First-principles data

HSE03 predicts that Pb3SnS4 [C2/m] (+0.75% biaxial strain in the (001) plane) has a calculated direct gap Eg,dir of 0.436 eV. HSE06 gives Y2Se2Te [Immm] a calculated direct gap Eg,dir of 2.621 eV. HSE06 predicts that K3H2F [P-3m1] has a calculated direct gap Eg,dir of 5.143 eV. rVV10 predicts that Ga2AlTe3 (gallium aluminum telluride) [C2/m] (under uniaxial strain of -1.2% in the [010] direction) has a calculated direct gap Eg,dir of 1.037 eV. HSE06 predicts that α-PbO [P4/nmm] (under uniaxial strain of -1.5% in the [001] direction) has a calculated direct gap Eg,dir of 3.329 eV. In experiments on unstrained PbO (P4/nmm), the smallest direct gap is 2.84 eV (300 K, optical absorption). evGW0@r2SCAN gives SnSbO2I [I4mm] a calculated direct gap Eg,dir of 2.542 eV. r2SCAN+SOC predicts that La3LuO6 [P3m1] (at 20 GPa) has a calculated direct gap Eg,dir of 4.269 eV. PBEsol gives K2CaH3F [Immm] (-0.5% (001) biaxial strain) a calculated direct gap Eg,dir of 3.202 eV. rVV10 gives ZrP2O6F2 [P-3m1] (+1% (0001) biaxial strain) a calculated direct gap Eg,dir of 3.984 eV. HSE06 predicts that ordered In0.5Ga0.5P [Cmmm] has a calculated direct gap Eg,dir of 1.821 eV. Experimentally, In0.5Ga0.5P (alloy, F-43m) has a band gap of 1.9 eV (298 K, direct, random alloy (disordered Ga/In)). HSE06 gives ordered Sc0.5In0.25Ga0.25N [Cmmm] a calculated direct gap Eg,dir of 1.756 eV. r2SCAN gives stannite Cu2ZnGeSe4 [I-42m] (uniaxially strained by -3.6% along [100], zero transverse strain) a calculated direct gap Eg,dir of 0.163 eV. Measurements on unstrained Cu2ZnGeSe4 (I-4) find a band gap of 1.38 eV (powder, diffuse reflectance). r2SCAN+D3(BJ) predicts that InSb3STe5 [Pm] has a calculated direct gap Eg,dir of 0.626 eV. PBE0 predicts that HfS2 [R-3m] (+1% uniaxial strain along [0001]) has a calculated direct gap Eg,dir of 3.732 eV. HSE06 gives Ba3PbZr2O9 [P-3m1] a calculated direct gap Eg,dir of 4.831 eV. r2SCAN gives Ga6PAs3Sb2 [P-4m2] a calculated direct gap Eg,dir of 0.520 eV.